First-principles data

[HSE06] trigonal GaB2P3 (P3m1), under biaxial strain of +0.8% in the (0001) plane: calculated E_g^dir = 2.007 eV, elastic strain energy = 1.646 meV atom⁻¹, direction-averaged in-plane stress σ_ip (positive for tension) = 2.404 GPa
[r2SCAN] rhombohedral ScLaS2 (R3m), lattice fixed to that of LaYS2: mean density of states in a window of roughly ±0.2 eV centred on E_F = 0.330 states/eV per atom, orientationally averaged unscreened plasma frequency = 1.997 eV, unscreened plasma energy in the basal plane = 2.183 eV, Drude plasma frequency for light polarized along c = 1.560 eV, orientation-averaged ρλ product = 44.45 10⁻¹⁶ Ω m², (ρλ)_ab = 38.44 10⁻¹⁶ Ω m²
[PBEsol] geikielite (MgTiO3) (R-3), -2.4% uniaxial strain along [1-100] (remark: without LO-TO splitting): maximum zone-center phonon frequency (no LO-TO splitting) = 712 cm-1; vs expt.: unstrained MgTiO3 (R-3): highest zone-centre phonon 714 cm⁻¹ (powder, 293 K, Raman spectroscopy)
[PET-OMat-S (machine-learned potential)] Mg2SSe (P3m1): E − E(R-3m) = -11.22 meV atom⁻¹
[LDA] Pb7S5Se2 (R-3m) (remark: doubtful: it includes the strain energy of another functional's geometry): E_form = -0.6 eV per atom
[B3PW91] CrGaNb2O8 (C2/m): net magnetization = 0.2 μB per atom
[MACE-MPA-0 (machine-learned potential)] 8H-ZnS (P6_3mc), under biaxial strain of -2.4% in the (10-10) plane: lowest optical-branch frequency at the BZ center (negative for an imaginary mode) = 31.21 cm-1
[PET-OMAD-S (machine-learned potential)] BaSr2Si6 (R-3): shear sound speed (polycrystalline) = 2.917 km s⁻¹, Debye temperature from elastic constants = 337.4 K